Calculated properties

Task: estimate the r2SCAN result for SrBa2Si6N2O12 (P3, no. 143) (at 12 gigapascals).
Answer: atomic volume 12 A^3/atom

Task: estimate the PET-OMAD-S (machine-learned potential) result for HfSiO4 (P-6m2, no. 187).
Answer: atomic volume 23 A^3/atom
In the lab, HfSiO4 (I41/amd) shows a volume of 10.73 Å³/atom (diffraction).

Task: estimate the SevenNet-l3i5 (machine-learned potential) result for rhombohedral AlBiO3 (R3c, no. 161).
Answer: formation energy per atom -2.1 eV per atom

Task: estimate the PBEsol result for TiO2 (Pnma, no. 62) (remark: without LO-TO splitting).
Answer: highest phonon wavenumber at q = 0 (without LO–TO splitting) 1006 cm^-1
Experiment gives TiO2 (rutile, P42/mnm) a highest zone-centre phonon of 826 cm⁻¹ (B2g, highest Raman-active mode).

Task: estimate the PBE+D3(BJ) result for SnSeTe (P63mc, no. 186).
Answer: softest optical mode frequency at q = 0 (negative if unstable) -52.54 cm^-1

Task: estimate the TPSS result for CoRu5 (P-6m2, no. 187).
Answer: magnetic moment 0.2 μB per atom

Q: What does EAM (force field) give for Fe2PtNi (Pmmm) (+1.6% biaxial strain in the (010) plane, other dimensions held)?
A: The strain energy per atom is 6.222 meV per atom and the direction-averaged in-plane stress σ_ip (positive for tension) is 5.090 GPa.

Q: What does PET-MAD-S 1.6 (machine-learned potential) give for WZ GaAs?
A: The formation energy per atom is -0.4 eV per atom.
Experimentally, GaAs (cubic, F-43m) has a formation enthalpy of -72 kJ/mol.

Task: estimate the PBEsol result for ZrHfCN (R3m, no. 160) (+1.5% (0001) biaxial strain).
Answer: atomic volume 12 A^3/atom

Q: What does HSE06 give for Al3Ga3As5Sb (P3m1, no. 156)?
A: The calculated lowest direct bandgap is 0.515 eV.

Task: estimate the r2SCAN result for In3Ga3PAs5 (Pmm2) (+0.75% uniaxial strain along [001]).
Answer: strain energy per atom 0.290 meV per atom and axial stress under uniaxial loading (tensile positive) 0.531 GPa

Task: estimate the HSE06 result for MgGeN2 (R3m, no. 160).
Answer: calculated bandgap energy 1.4 eV
Measurements on MgGeN2 (Pna21) find a band gap of 4.28 eV (film, optical transmittance).